Computed values

CuPt-ordered GaAlAs2 (R3m, No. 160) / MS2 / calculated VBM–CBM gap 1.1 eV
orthorhombic MoSeTe (Pmn21, No. 31), sheet, 1 ML / PBE+D3(BJ) / cleavage energy 0.6 J/m²
GeBi2Se2Te2 (R-3m), (10-11) surface, 7.1 Å film / DFT-r2SCAN / D(E) averaged from about 0.2 eV below to about 0.2 eV above EF 0.374 states/eV per atom
cubic tellurium (Pm-3m, No. 221), (001) surface plane, 12.8-Å-thick slab / DFT-PBE / average nearest-neighbour interatomic distance 3.115 Å / film thickness measured between the outermost atomic centers 9.413 Å / min. internuclear distance 3.046 Å
orthorhombic NbMo2 (Fmmm, No. 69) / PW91 / D(E) averaged from about 0.2 eV below to about 0.2 eV above EF 0.543 states/eV per atom / average band velocity magnitude at EF 7.793 10⁵ m/s
delta-gallium selenide, sheet, 1 ML / r2SCAN+D3(BJ) (remark: doubtful: it includes the strain energy of another functional's geometry) / E_form -0.6 eV/atom
Ti2TaNbRu4 (P4/mmm), Bi substituting for Ta, 1 in 4 / DFT-PBEsol / unit-cell edge length a 4.393 Å / c lattice constant 6.208 Å / average distance from the dopant site to its 8 nearest neighbors 2.730 Å / relative change in mean atomic volume 1.021 %
orthorhombic Ca3GeO (Imma, No. 74) / DFT-PBEsol (remark: doubtful: the gap is so narrow that the bands may be crossed or inverted) / calculated VBM–CBM gap 0.1 eV [measured: band gap = 0.8 eV (powder, diffuse reflectance)]